DFT results

HfZrTi2S8 (P3m1)
functional: PET-MAD-S 1.6+D3(BJ) (machine-learned potential)
stiffness matrix element C44: 11.26 GPa
Poisson's ratio (Voigt–Reuss–Hill average): 0.232

Ni6PtCo3Fe2 (Pm), -1% biaxial strain parallel to (010)
functional: optB88-vdW
density of states within about 0.4 eV of the Fermi energy: 1.067 states/eV per atom
DOS spin polarization near EF: -49.03 %
maximum local spin moment: 2.767 μB

GaIn2PAs2 (Imm2)
functional: SevenNet-0 (machine-learned potential)
remark: without LO-TO splitting
maximum zone-center phonon frequency (no LO-TO splitting): 299 cm⁻¹

6H-perovskite CoBa3Sb2O9
functional: PBE+U
V/N: 14.8 Å3/atom
experiment: volume 14.29 Å³/atom (diffraction)

GeSi2O6 (C222), -2.25% uniaxial strain along [001]
functional: PET-OMAD-S (machine-learned potential)
V/N: 14.6 Å3/atom

Zn4S3Se (P3m1), uniaxial [11-20] strain of +2%
functional: GLLB-SC
effective mass of electrons: 0.18 m0

fluorite silicon dioxide
functional: DFT-PBEsol
ΔEf: -1.68 eV/atom
experiment: SiO2 (phase not stated): formation enthalpy -910.9 kJ/mol (298.15 K, solid)

CrNbTaC3 (Imm2)
functional: PET-OMat-S (machine-learned potential)
ΔEf: -0.29 eV/atom